Task: estimate the r2SCAN meta-GGA result for HfPtO4 (I41md) (on the lattice of GePtO4).
Answer: calculated band gap 2.04 eV

Task: estimate the SCAN result for 1T-Li2NiO2.
Answer: largest spin moment on one atom 1.675 μB

Q: What does r2SCAN meta-GGA give for W8Al3B (P422, no. 89)?
A: The density is 14.91 g/cm³, the mean distance to the nearest neighbour is 2.458 Å, the lattice constant a is 5.962 Å, the lattice constant c is 4.895 Å, the mean distance from B to its 10 nearest neighbours is 2.460 Å and the mean distance from Al to its 10 nearest neighbours is 2.560 Å.

Task: estimate the HSEsol result for ordered Si0.5Ge0.375Sn0.125 (Cm, no. 8) (-2% isotropic strain within the (001) plane) (remark: doubtful).
Answer: calculated band gap 0.23 eV

Q: What does DFT-LDA give for Mn3FeNi2Al6 (Cmmm, no. 65)?
A: The net magnetic moment is 0.47 μB/atom.

Task: estimate the SevenNet-l3i5 (machine-learned potential) result for VCr2 (Fd-3m, no. 227) (in the NbCr2 lattice).
Answer: lowest optical phonon at the zone centre (negative if imaginary) 133.9 cm⁻¹

Task: estimate the r2SCAN meta-GGA result for Sr2MnSnO6 (I4/m, no. 87) (+2.4% isotropic strain within the (001) plane) (remark: without LO-TO splitting).
Answer: highest zone-center phonon frequency 771 cm-1

Task: estimate the r2SCAN meta-GGA result for NaBaAgVSe4 (I-4).
Answer: density 4.795 g/cm³, mean distance to the nearest neighbour 2.591 Å, lattice constant a 7.309 Å, lattice constant c 8.234 Å and mean distance from the V site to its 4 nearest neighbours 2.354 Å

Task: estimate the DFT-LDA result for MoRu2Co (P4/mmm, no. 123).
Answer: volume 12.7 Å³/atom

Task: estimate the DFT (PBEsol) result for Au2B (Pnnm, no. 58).
Answer: density 14.84 g/cm³, mean distance to the nearest neighbour 2.152 Å, lattice constant a 4.979 Å, lattice constant b 5.026 Å, lattice constant c 3.619 Å and mean distance from the Au site to its 3 nearest neighbours 2.237 Å

Task: estimate the GAM result for V6WSi (Pm-3, no. 200).
Answer: density of states within about 0.2 eV of the Fermi level 0.845 states/eV per atom

Q: What does RPA@r2SCAN give for B11 TiAu (P4/nmm)?
A: The formation energy is -0.44 eV/atom.

Task: estimate the rigid-ion Morse (force field) result for magnesia (P4_2/mnm, no. 136) (under uniaxial strain of -0.5% in the [110] direction).
Answer: volume 12.6 Å³/atom
Experimentally, unstrained MgO (Fm-3m) has a volume of 9.44 Å³/atom (diffraction).

Q: What does HSE06 hybrid DFT give for Be4CdTe5 (I-4m2, no. 119) (under uniaxial strain of +1.6% in the [001] direction) (remark: without LO-TO splitting)?
A: The highest zone-center phonon frequency is 521 cm-1.

Q: What does r2SCAN+SOC give for ordered HgSi0.25Ge0.75Te (P3m1, no. 156) (-2.25% isotropic strain within the (0001) plane) (remark: doubtful)?
A: The energy relative to the unstrained cell is 2.809 meV/atom.

Task: estimate the MACE-MPA-0 (machine-learned potential) result for TiCuB (Cmcm, no. 63) (-0.75% isotropic strain within the (001) plane).
Answer: volume 10.8 Å³/atom

Task: estimate the DFT-LDA result for ordered Zr0.5Hf0.5S1.5Te0.5 (P3m1, no. 156) (+1% biaxial strain parallel to (0001), zero out-of-plane strain).
Answer: density of states within about 0.2 eV of the Fermi level 0.256 states/eV per atom, energy relative to the unstrained cell 2.061 meV/atom and mean in-plane stress, positive in tension 1.403 GPa

Q: What does HSEsol give for Zr4CN (Cmmm) (+2% biaxial strain in the (010) plane, other dimensions held)?
A: The density of states within about 0.2 eV of the Fermi level is 0.432 states/eV per atom, the energy relative to the unstrained cell is 18.26 meV/atom and the mean in-plane stress, positive in tension is 8.638 GPa.

Q: What does PET-MAD-S 1.6 (machine-learned potential) give for AuAg2In (Pmmm, no. 47)?
A: The lowest optical phonon at the zone centre (negative if imaginary) is 69.34 cm⁻¹.

Q: What does HSE06 hybrid DFT give for In5AlN3P3 (P3m1, no. 156)?
A: The calculated band gap is 0.00 eV.

Q: What does MACE-MPA-0 (machine-learned potential) give for Rh2PtNiAl4 (R-3m) (+3% shear strain between [1-100] and [0001])?
A: The energy relative to the unstrained cell is 1.734 meV/atom and the shear stress is 1.395 GPa.

Task: estimate the HISS result for La2In2O2Se3S (Pmc2_1, no. 26).
Answer: calculated smallest direct gap 2.578 eV and hole mass (harmonic mean over directions) 1.135 m_e

Task: estimate the r2SCAN+D3(BJ) result for Ge3S3SeTe2 (P31m, no. 157).
Answer: density of states within about 0.2 eV of the Fermi level 0.461 states/eV per atom

Task: estimate the r2SCAN meta-GGA result for GeTe2 (Fdd2) (+1.5% biaxial strain in the (001) plane).
Answer: volume 38.9 Å³/atom

Task: estimate the DD-r2SCANH+SOC result for GaCl3 (P-1) (at 1.5 GPa).
Answer: calculated band gap 6.97 eV

Task: estimate the r2SCAN meta-GGA result for Ba2LaTaO6 (R-3, no. 148) (remark: without LO-TO splitting).
Answer: highest zone-center phonon frequency 785 cm-1

Task: estimate the PET-MAD-S 1.6 (machine-learned potential) result for MgCdZnTe3 (Imm2, no. 44).
Answer: lowest optical phonon at the zone centre (negative if imaginary) 38.28 cm⁻¹, mean lattice thermal conductivity at 300 K 6.642 W/(m K) and mean lattice thermal conductivity at 300 K with a single isotope of each element 6.850 W/(m K)

Q: What does DFT (PBEsol) give for MnLi5 (Cmmm) (on the lattice of MnPt5)?
A: The density of states within about 0.2 eV of the Fermi level is 0.632 states/eV per atom, the spin polarisation near the Fermi level is -38.26 % and the largest spin moment on one atom is 3.900 μB.

Q: What does r2SCAN meta-GGA give for CsTiO6Cl (P312) (-2.4% biaxial strain in the (0001) plane) (remark: without LO-TO splitting)?
A: The highest zone-center phonon frequency is 801 cm-1.

Q: What does r2SCAN+D3(BJ) give for Ba4Cl3FAt4 (I-42m, no. 121)?
A: The mean electron effective mass is 0.49 m_e.

Task: estimate the r2SCAN+rVV10 result for Cu3Sn (I4/mmm, no. 139).
Answer: density of states within about 0.2 eV of the Fermi level 0.218 states/eV per atom

Q: What does PET-OMat-S (machine-learned potential) give for RbNaZnSe2 (I-4m2, no. 119)?
A: The bulk modulus is 21 GPa.